Calculated properties

According to PBEsol, monoclinic Ga2Al3P2As3 (space group Cm) has a lattice constant a of 13.10 Å, a lattice constant b of 3.949 Å, a lattice constant c of 9.676 Å, a density of 3.866 g/cm³, a mean distance to the nearest neighbour of 2.392 Å and a β of the conventional cell of 119.5 °.

At the r2SCAN level, monoclinic Rb12IClBr10 (space group C2/m) (at p = 3 GPa) shows a lattice constant a of 17.76 Å, a lattice constant b of 7.939 Å, a lattice constant c of 11.21 Å, a density of 4.398 g/cm³, a mean distance to the nearest neighbour of 3.394 Å and a shortest distance from I to its first shell of neighbours of 3.510 Å.

At the PBEsol level, layered perovskite Sr2MoO4 (space group I4/mmm) shows a lattice constant a of 3.879 Å, a lattice constant c of 12.84 Å, a density of 5.760 g/cm³, a mean distance to the nearest neighbour of 2.119 Å, a shortest distance from O to its first shell of neighbours of 1.940 Å and a longest distance from O to its first shell of neighbours of 2.099 Å. Measurements on it find a = 3.918, c = 12.854 Å (powder X-ray diffraction).

At the PBE+D3(BJ) level, trigonal W3MoS6Se2 (space group P3m1) (+3% uniaxial deformation along [11-20]) shows a lattice constant a of 3.191 Å, a lattice constant c of 24.42 Å, a density of 7.559 g/cm³, a mean distance to the nearest neighbour of 2.420 Å, a shortest distance from W to its first shell of neighbours of 2.399 Å and a longest distance from W to its first shell of neighbours of 2.539 Å.

According to PBEsol, rhombohedral Al4C3 (space group R-3m) (-1.5% (0001) biaxial strain) has a lattice constant a of 3.289 Å, a lattice constant c of 25.10 Å, a density of 3.051 g/cm³, a mean distance to the nearest neighbour of 1.955 Å, a shortest distance from Al to its first shell of neighbours of 1.920 Å and a longest distance from Al to its first shell of neighbours of 2.184 Å. In experiments on unstrained Al4C3 (R-3m), a = 3.33, c = 24.89 Å (X-ray diffraction) and the density is 2.99 g/cm³ (specific gravity).

At the PBE+U level, BaMnC2O6 (space group R-3c) shows a lattice constant a of 5.134 Å and a lattice constant c of 35.46 Å.

According to r2SCAN, Ge3SiO8 (space group Cmmm) (+0.5% biaxial strain in the (001) plane) has a lattice constant a of 6.181 Å, a lattice constant b of 6.200 Å, a lattice constant c of 5.640 Å, a density of 5.746 g/cm³, a mean distance to the nearest neighbour of 1.830 Å and a shortest distance from Ge to its first shell of neighbours of 1.868 Å.

According to PBE+D3(BJ), orthorhombic Bi2S3 (space group Pnma) (-1% uniaxial deformation along [010]) has a lattice constant a of 11.16 Å, a lattice constant b of 3.937 Å, a lattice constant c of 10.99 Å, a density of 7.075 g/cm³, a mean distance to the nearest neighbour of 2.687 Å and a shortest distance from Bi to its first shell of neighbours of 2.648 Å. Experiment gives Bi2S3 (Pnma) a = 11.316, b = 3.971, c = 11.178 Å (diffraction, on the paper's own axes). Experiment gives unstrained Bi2S3 (bismuthinite, Pnma) a density of 6.78 g/cm³ (natural mineral).

According to PBE, monoclinic InGa5N6 (space group Cm) has a lattice constant a of 12.12 Å, a lattice constant b of 3.273 Å, a lattice constant c of 7.797 Å, a density of 6.090 g/cm³, a mean distance to the nearest neighbour of 1.978 Å and a β of the conventional cell of 105.1 °.

At the PBEsol level, AgCuNiSn (space group R3m) shows a lattice constant a of 4.344 Å, a lattice constant c of 21.81 Å, a density of 9.752 g/cm³ and a mean distance to the nearest neighbour of 2.566 Å.

At the PBEsol level, K6ZnS4 (space group P63mc) (-1.5% uniaxial strain along [11-20]) shows a lattice constant a of 9.700 Å, a lattice constant c of 7.613 Å, a density of 2.315 g/cm³, a mean distance to the nearest neighbour of 2.787 Å, a shortest distance from Zn to its first shell of neighbours of 2.389 Å and a longest distance from Zn to its first shell of neighbours of 2.405 Å. Experimentally, unstrained K6ZnS4 (P63mc) has a = 9.779, c = 7.623 Å (powder X-ray diffraction).

According to PBEsol, rhombohedral CuAlC2O6 (space group R-3) (+1.5% (0001) biaxial strain) has a lattice constant a of 4.643 Å, a lattice constant c of 14.70 Å, a density of 3.823 g/cm³, a mean distance to the nearest neighbour of 1.452 Å, a shortest distance from Cu to its first shell of neighbours of 2.269 Å and a longest distance from Cu to its first shell of neighbours of 2.269 Å.

At the PBEsol level, monoclinic In3GaP2As2 (space group Pm) shows a lattice constant a of 7.195 Å, a lattice constant b of 4.149 Å, a lattice constant c of 7.219 Å, a density of 5.114 g/cm³, a mean distance to the nearest neighbour of 2.502 Å and a β of the conventional cell of 109.4 °.

At the PBEsol level, tetragonal Ge5SiN8 (space group I-4) shows a lattice constant a of 6.770 Å, a lattice constant c of 6.712 Å, a density of 5.434 g/cm³, a mean distance to the nearest neighbour of 1.806 Å, a shortest distance from N to its first shell of neighbours of 1.756 Å and a longest distance from N to its first shell of neighbours of 1.862 Å.

According to r2SCAN, scheelite SrWO4 (space group I41/a) (-3% (001) biaxial strain) has a lattice constant a of 5.283 Å, a lattice constant c of 12.26 Å, a density of 6.511 g/cm³, a mean distance to the nearest neighbour of 1.915 Å, a shortest distance from W to its first shell of neighbours of 1.791 Å and a longest distance from W to its first shell of neighbours of 1.791 Å. Measurements on unstrained SrWO4 (I41/a) find a = 5.417, c = 11.951 Å (powder, diffraction). Measurements on unstrained SrWO4 (tetragonal, I41/a) find a density of 6.372 g/cm³ (X-ray).

At the PBEsol level, hexagonal Fe2SnSi (space group P-6m2) (at p = 9 GPa) shows a lattice constant a of 5.032 Å, a lattice constant c of 7.632 Å, a density of 7.694 g/cm³, a mean distance to the nearest neighbour of 2.372 Å, a shortest distance from Fe to its first shell of neighbours of 2.306 Å and a longest distance from Fe to its first shell of neighbours of 2.575 Å.

At the PBE level, rhombohedral Li4GaBSb2 (space group R-3m) (at p = 1.5 GPa) shows a lattice constant a of 4.556 Å, a lattice constant c of 44.37 Å, a density of 4.395 g/cm³, a mean distance to the nearest neighbour of 2.675 Å, a shortest distance from Sb to its first shell of neighbours of 2.640 Å and a longest distance from Sb to its first shell of neighbours of 3.263 Å.

According to r2SCAN, trigonal In2AlAs2Sb (space group P3m1) has a lattice constant a of 4.318 Å, a lattice constant c of 10.67 Å, a density of 5.092 g/cm³ and a mean distance to the nearest neighbour of 2.622 Å.

According to PBE, cubic LaPbAlNbO6 (space group F-43m) (at p = 5 GPa) has a lattice constant a of 7.830 Å, a density of 7.776 g/cm³, a mean distance to the nearest neighbour of 2.083 Å, a shortest distance from La to its first shell of neighbours of 2.769 Å, a longest distance from La to its first shell of neighbours of 2.769 Å and a change in volume of -2.631 %.

At the PBE+D3(BJ) level, monoclinic PdNb2S3Se3 (space group Cm) (-1.6% uniaxial deformation along [010]) shows a lattice constant a of 12.04 Å, a lattice constant b of 3.227 Å, a lattice constant c of 10.10 Å, a density of 5.876 g/cm³, a mean distance to the nearest neighbour of 2.458 Å and a shortest distance from Se to its first shell of neighbours of 2.455 Å.

According to PBEsol, orthorhombic TaSiCSn (space group Pmm2) has a lattice constant a of 2.968 Å, a lattice constant b of 3.046 Å, a lattice constant c of 7.309 Å, a density of 8.539 g/cm³, a mean distance to the nearest neighbour of 2.132 Å and a shortest distance from Sn to its first shell of neighbours of 2.162 Å.

At the PBE level, ZnGeSi2P4 (space group I-4) shows a lattice constant a of 5.683 Å, a lattice constant c of 9.971 Å, a density of 3.280 g/cm³ and a mean distance to the nearest neighbour of 2.311 Å.

According to PBEsol, rhombohedral TaNb2MoCo8 (space group R3m) has a lattice constant a of 4.676 Å, a lattice constant c of 22.92 Å, a density of 10.72 g/cm³, a mean distance to the nearest neighbour of 2.432 Å, a shortest distance from Nb to its first shell of neighbours of 2.652 Å and a longest distance from Nb to its first shell of neighbours of 2.944 Å.

At the PBE level, 19H-SiC (space group P3m1) (+1.2% (0001) biaxial strain) shows a lattice constant a of 3.132 Å, a lattice constant c of 47.99 Å, a density of 3.104 g/cm³, a mean distance to the nearest neighbour of 1.903 Å, a shortest distance from Si to its first shell of neighbours of 1.900 Å and a longest distance from Si to its first shell of neighbours of 1.914 Å. Measurements on unstrained SiC (19H, P3m1) find a = 3.08, c = 47.85 Å. Measurements on unstrained SiC (6H, P63mc) find a density of 3210 kg/m³ (300 K).